{"formula": "Pb₂TiRuO₆", "sg": "P4/mmm, tetragonal", "xc": "MACE-MPA-0 (machine-learned potential)", "remark": "without LO-TO splitting", "highest-frequency Γ mode without LO–TO splitting [cm^-1]": 621}
{"formula": "cubic gallium antimonide", "xc": "r2SCAN meta-GGA", "remark": "without LO-TO splitting", "highest-frequency Γ mode without LO–TO splitting [cm^-1]": 224, "measured": "highest zone-centre phonon = 226 cm⁻¹ (by Raman scattering, on a bulk sample)"}
{"formula": "trigonal tellurium", "sg": "P3₂21, trigonal", "case": "+1.6% [11-20] uniaxial strain, lateral dimensions fixed", "xc": "PET-OMAD-S+D3(BJ) (machine-learned potential)", "remark": "doubtful: it relaxed to a cell whose proportions differ from the given one's by over 8%; without LO-TO splitting", "highest-frequency Γ mode without LO–TO splitting [cm^-1]": 101, "measured": "unstrained Te (trigonal, P3121): highest zone-centre phonon = 140 cm⁻¹ (300 K, Raman scattering)"}
{"formula": "CdZnSeS", "sg": "Pmm2, orthorhombic", "case": "-3% isotropic strain within the (001) plane", "xc": "GGA-PBE", "remark": "without LO-TO splitting", "highest-frequency Γ mode without LO–TO splitting [cm^-1]": 269}
{"formula": "Sn2CGe", "sg": "P3m1", "xc": "PET-MAD-S 1.6 (machine-learned potential)", "remark": "without LO-TO splitting", "highest-frequency Γ mode without LO–TO splitting [cm^-1]": 550}
{"formula": "Ba₃Hg₃As₂P", "sg": "P-6, hexagonal", "xc": "PET-OMat-S (machine-learned potential)", "remark": "without LO-TO splitting", "highest-frequency Γ mode without LO–TO splitting [cm^-1]": 157}
{"formula": "TaGaSi", "sg": "P3₂12, trigonal", "xc": "PET-OMat-S (machine-learned potential)", "remark": "without LO-TO splitting", "highest-frequency Γ mode without LO–TO splitting [cm^-1]": 336}
{"formula": "PbSiC2", "sg": "P-4m2", "xc": "PET-OMAD-S (machine-learned potential)", "remark": "without LO-TO splitting", "highest-frequency Γ mode without LO–TO splitting [cm^-1]": 678}